Calculated properties

Task: estimate the r²SCANh result for LiZnTaO4 [No. 74].
Answer: electronic permittivity 3.92, lowest optical vibration at Γ 36 cm⁻¹ and highest vibration at Γ, with the longitudinal shift 820 cm⁻¹

Q: What does r²SCANh give for TiWO5 [No. 2]?
A: The electronic permittivity is 5.61, the lowest optical vibration at Γ is 88 cm⁻¹ and the highest vibration at Γ, with the longitudinal shift is 1018 cm⁻¹.

Q: What does HSEsol give for cubic barium zirconate [No. 221]?
A: The electronic permittivity is 4.29, the lowest optical vibration at Γ is 103 cm⁻¹, the highest vibration at Γ, with the longitudinal shift is 717 cm⁻¹, the least principal static permittivity is 51.3 and the mean frequency of the polar vibrations is 123 cm⁻¹.
In experiments on BaZrO3 (Pm-3m), the electronic permittivity is 4.

Task: estimate the HSEsol result for wurtzite beryllium telluride.
Answer: electronic permittivity 6.82, lowest optical vibration at Γ 69 cm⁻¹ and highest vibration at Γ, with the longitudinal shift 522 cm⁻¹
Measurements on BeTe (F-43m) find an electronic permittivity of 6.9.

Q: What does r2SCAN meta-GGA give for zinc blende gallium nitride?
A: The electronic permittivity is 5.50, the lowest optical vibration at Γ is 546 cm⁻¹, the highest vibration at Γ, with the longitudinal shift is 734 cm⁻¹ and the mean frequency of the polar vibrations is 546 cm⁻¹.
Experimentally, it has an electronic permittivity of 5.35 (zinc blende, single crystal, 300 K).

Q: What does HSE06, on the structure from r²SCAN+U give for Cu2Ti3O8 [No. 12]?
A: The electronic permittivity is 5.01.

Q: What does B3LYP give for Ga2Ti8GeO21 [No. 44]?
A: The electronic permittivity is 3.79, the lowest optical vibration at Γ is 45 cm⁻¹ and the highest vibration at Γ, with the longitudinal shift is 895 cm⁻¹.

Q: What does HSE06+D3 give for PbSbSeSF [No. 12]?
A: The electronic permittivity is 8.55, the lowest optical vibration at Γ is 31 cm⁻¹, the highest vibration at Γ, with the longitudinal shift is 355 cm⁻¹ and the birefringence within the layers is 0.764.